DFT results

Calculations on AlSnTe3 (space group P-31m) (+2% biaxial strain in the (0001) plane) with r²SCAN+rVV10 (remark: without LO-TO splitting) yield a highest phonon wavenumber at q = 0 (without LO–TO splitting) of 262 cm-1.
Calculations on NaAgGa2Te4 (space group I-4) with WC (remark: without LO-TO splitting) yield a highest phonon wavenumber at q = 0 (without LO–TO splitting) of 205 cm-1.
With SevenNet-0 (machine-learned potential), we obtain for LaPd2Pt2Ag (space group Imm2) (on the lattice of SrPd2Pt2Ag) (remark: without LO-TO splitting) a highest phonon wavenumber at q = 0 (without LO–TO splitting) of 234 cm-1.
Calculations on ScInS2 (space group P63/mmc) (-4.5% biaxial strain in the (0001) plane) with HSE06 (remark: without LO-TO splitting) yield a highest phonon wavenumber at q = 0 (without LO–TO splitting) of 414 cm-1.
With SevenNet-0 (machine-learned potential), we obtain for Fe2Ni2Ga (space group R-3m) (remark: without LO-TO splitting) a highest phonon wavenumber at q = 0 (without LO–TO splitting) of 226 cm-1.
With optB86b-vdW, we obtain for Heusler MnCo2Sb (remark: without LO-TO splitting) a highest phonon wavenumber at q = 0 (without LO–TO splitting) of 232 cm-1.
Calculations on TlHHfF6 (space group P1) with HSE06 (remark: without LO-TO splitting) yield a highest phonon wavenumber at q = 0 (without LO–TO splitting) of 1767 cm-1.
Calculations on BSCl (space group P21/m) with vdW-DF3-opt1 (remark: without LO-TO splitting) yield a highest phonon wavenumber at q = 0 (without LO–TO splitting) of 911 cm-1.
With SevenNet-0 (machine-learned potential), we obtain for CdHgZn2S4 (space group Cm) (at 6 GPa) (remark: without LO-TO splitting) a highest phonon wavenumber at q = 0 (without LO–TO splitting) of 316 cm-1.
With PBEsol, we obtain for YInSe3 (space group P21/m) (remark: without LO-TO splitting) a highest phonon wavenumber at q = 0 (without LO–TO splitting) of 247 cm-1.
Calculations on SrGeP (space group P4/nmm) with PBEsol (remark: without LO-TO splitting) yield a highest phonon wavenumber at q = 0 (without LO–TO splitting) of 396 cm-1.
Calculations on antifluorite Li2O (+4.5% uniaxial strain along [001]) with BLYP (remark: without LO-TO splitting) yield a highest phonon wavenumber at q = 0 (without LO–TO splitting) of 514 cm-1. In the lab, unstrained Li2O (antifluorite, Fm-3m) shows a highest zone-centre phonon of 520 cm⁻¹ (powder, Raman spectroscopy).
Calculations on V6Mo3ZnSn2 (space group Immm) with PBEsol (remark: without LO-TO splitting) yield a highest phonon wavenumber at q = 0 (without LO–TO splitting) of 275 cm-1.
With PET-OMat-S (machine-learned potential), we obtain for Ge5Si3 (space group P-43m) (remark: without LO-TO splitting) a highest phonon wavenumber at q = 0 (without LO–TO splitting) of 391 cm-1.
With r2SCAN, we obtain for ZrIr2 (space group Cmmm) (remark: without LO-TO splitting) a highest phonon wavenumber at q = 0 (without LO–TO splitting) of 248 cm-1.
Calculations on ZrCu4Al (space group F-43m) with PBEsol (remark: without LO-TO splitting) yield a highest phonon wavenumber at q = 0 (without LO–TO splitting) of 343 cm-1.
Calculations on KGeO2H (space group Cmcm) with PBEsol (remark: without LO-TO splitting) yield a highest phonon wavenumber at q = 0 (without LO–TO splitting) of 1987 cm-1.
With PET-OMat-S (machine-learned potential), we obtain for Ag2AsS3 (space group Imm2) (-1.5% biaxial strain in the (100) plane) (remark: without LO-TO splitting) a highest phonon wavenumber at q = 0 (without LO–TO splitting) of 351 cm-1.
Calculations on CdZn4S2Te3 (space group R3m) (+1.6% biaxial strain in the (10-10) plane) with r2SCAN (remark: without LO-TO splitting) yield a highest phonon wavenumber at q = 0 (without LO–TO splitting) of 313 cm-1.
Calculations on ZnSi (space group R-3m) with HSE06 (remark: doubtful: it relaxed to a cell whose proportions differ from the given one's by over 8%; without LO-TO splitting) yield a highest phonon wavenumber at q = 0 (without LO–TO splitting) of 251 cm-1.
With r2SCAN, we obtain for CdScSe2 (space group R-3m) (remark: without LO-TO splitting) a highest phonon wavenumber at q = 0 (without LO–TO splitting) of 268 cm-1.
With PBEsol, we obtain for CuAg3Zn4 (space group P4/mmm) (remark: without LO-TO splitting) a highest phonon wavenumber at q = 0 (without LO–TO splitting) of 192 cm-1.
With HSE06, we obtain for Li2GeSe3 (space group Imm2) (remark: without LO-TO splitting) a highest phonon wavenumber at q = 0 (without LO–TO splitting) of 360 cm-1.
Calculations on CdGaAsSe (space group R3m) with PET-OMat-S (machine-learned potential) (remark: without LO-TO splitting) yield a highest phonon wavenumber at q = 0 (without LO–TO splitting) of 231 cm-1.